tetragonal InScLaN₃ (I4mm) / PET-MAD-S 1.6 (machine-learned potential) (remark: without LO-TO splitting) / highest phonon wavenumber at q = 0 (without LO–TO splitting): 569 cm-1
cubic Ca₃NTl (Pm-3m) / PET-OMAD-S (machine-learned potential) (remark: without LO-TO splitting) / highest phonon wavenumber at q = 0 (without LO–TO splitting): 265 cm-1
zinc-blende CdS (F-43m), +2.4% biaxial strain in the (001) plane / PBEsol (remark: without LO-TO splitting) / highest phonon wavenumber at q = 0 (without LO–TO splitting): 233 cm-1; vs measured: CdS (F-43m): highest zone-centre phonon = 246 cm⁻¹ (film, 4.1 nm, 100 K, in situ resonant Raman)
alpha-germanium monotelluride (R3m), under biaxial strain of +2% in the (11-20) plane / PBEsol (remark: without LO-TO splitting) / highest phonon wavenumber at q = 0 (without LO–TO splitting): 131 cm-1; vs measured: unstrained GeTe (rhombohedral ferroelectric, R3m): highest zone-centre phonon = 127 cm⁻¹ (Raman scattering)